[HISS] Zn2TaN3 in Cmc21, (100) surface, 4.9 Å film: calculated band gap = 3.7 eV; vs experiment: Zn2TaN3 (alloy, P63mc): band gap 2.4 eV (film, UV-Vis absorption)
[hybrid DFT (HSE06)] (001)-oriented CrGe2 surface in #62, 8.2 Å film: calculated band gap = 0.0 eV
[r2SCAN+rVV10] CoGeTe in Pbca, (001) surface, 16.5 Å film: calculated band gap = 0.3 eV; vs experiment: bulk CoGeTe (orthorhombic, Pbca): band gap 0.6 eV (approximate)
[DFT (r2SCAN)] (110)-oriented C54-titanium disilicide surface, 6.2 Å film: calculated band gap = 0.0 eV; vs experiment: bulk TiSi2 (face-centred orthorhombic, Fddd): band gap 0 eV (a metal, no gap)
[hybrid DFT (HSE06)] MgGeN2 in I-42d, (110) surface, 5.0 Å film: calculated band gap = 2.7 eV; vs experiment: MgGeN2 (Pna21): band gap 4.28 eV (film, optical transmittance)
[hybrid DFT (HSE06)] MgHfZrPd in P4mm, (110) surface, 9.2 Å film: calculated band gap = 0.0 eV
[hybrid DFT (HSE06)] (101)-oriented Ti4RhPd surface in #123, 11.6 Å film: calculated band gap = 0.0 eV
[hybrid DFT (HSE06)] Zr2PtSi2 in P4/mbm, (100) surface, 6.3 Å film: calculated band gap = 0.3 eV
[HSE12] (100)-oriented Al3PAs2 surface in #36, 11.9 Å film: calculated band gap = 2.6 eV
[HSEsol] ScSi2TaO8 in #119: calculated band gap = 5.3 eV
[hybrid DFT (HSE06)] Cs3SO4F in P-43m: calculated band gap = 6.2 eV
[r2SCAN+rVV10] Si2Se in #11 (remark: doubtful: the gap is so narrow that the bands may be crossed or inverted): calculated band gap = 0.0 eV
[HSE12s+SOC] ZrMo4, (100) film, about 7 Å thick ({210} on the underlying cubic axes), with W for the outermost Mo: calculated band gap = 0.0 eV
[DFT (r2SCAN)] MgNb2Ir2 in #127: calculated band gap = 0.0 eV
[hybrid DFT (HSE06)] InBiS2 in Cm: calculated band gap = 1.0 eV
[vdW-DF] In2AlGa2P3S3 in #25: calculated band gap = 0.9 eV